Calculations on ZrWC [P3m1] with r²SCAN yield a length of lattice vector a of 3.139 Å and a lattice parameter c of 5.069 Å.
With GGA-PBEsol, we obtain for Ta2WMo2 [C2/m] a length of lattice vector a of 13.08 Å, a unit-cell parameter b of 4.496 Å, a lattice parameter c of 2.784 Å, a volumetric mass density of 15.11 g/cm³, an avg. NN distance rNN of 2.733 Å and a lattice angle β of the conventional cell of 98.12 °.
With GGA-PBE, we obtain for an Y-on-Sc substitution (YSc) (site 1 of 2) in Sc2CaSnO6 [R3] (substituted fraction x = 1/8) a length of lattice vector a of 5.534 Å, a lattice parameter c of 14.72 Å, an average distance from the dopant site to its 6 nearest neighbors of 2.264 Å and a change in average atomic volume of 1.556 %.
With GGA-PBEsol, we obtain for FeCoAs2 [Pmn21] a length of lattice vector a of 3.409 Å, a unit-cell parameter b of 5.207 Å, a lattice parameter c of 5.814 Å, a volumetric mass density of 8.516 g/cm³, an avg. NN distance rNN of 2.293 Å and a smallest interatomic separation of 2.289 Å.
With PBE+D3(BJ), we obtain for P substituting for Se (next to 1 Nb and 2 Ti) in TiNbSe2Te2 [Pm] (1 in 8) a length of lattice vector a of 6.159 Å, a unit-cell parameter b of 3.554 Å, a lattice parameter c of 6.266 Å, an average distance from the dopant site to its 3 nearest neighbors of 2.421 Å and a change in average atomic volume of -0.906 %.
With GGA-PBE, we obtain for BaPt2S3 [P41212] a length of lattice vector a of 6.876 Å and a lattice parameter c of 12.43 Å. As measured, BaPt2S3 (P41212) has a = 6.765, c = 12.349 Å (diffraction).
Calculations on a Ge-on-Ga substitution (GeGa) in GaSb (25% Ge doping) with GGA-PBEsol yield a length of lattice vector a of 6.169 Å, an average distance from the dopant site to its 4 nearest neighbors of 2.715 Å and a change in average atomic volume of 2.747 %.
With GGA-PBEsol, we obtain for Co2Sb [P4/nmm] a length of lattice vector a of 3.715 Å and a lattice parameter c of 6.004 Å.
With GGA-PBEsol, we obtain for VMo3N4 [P-3m1] (-1% biaxial strain in the (0001) plane) a length of lattice vector a of 2.787 Å and a lattice parameter c of 11.14 Å.
With GGA-PBEsol, we obtain for a Pb-on-Ti substitution (PbTi) (site 3 of 3) in HfTi5N6 [P2/m] (10% Pb doping) a length of lattice vector a of 5.357 Å, a unit-cell parameter b of 3.086 Å, a lattice parameter c of 7.461 Å, an average distance from the dopant site to its 6 nearest neighbors of 2.354 Å and a change in average atomic volume of 6.161 %.
Calculations on TiGeSi2O8 [Immm] with r²SCAN yield a length of lattice vector a of 5.593 Å, a unit-cell parameter b of 6.121 Å and a lattice parameter c of 6.198 Å.
Calculations on TiPtSi [F-43m] with GGA-PBE yield a length of lattice vector a of 5.897 Å.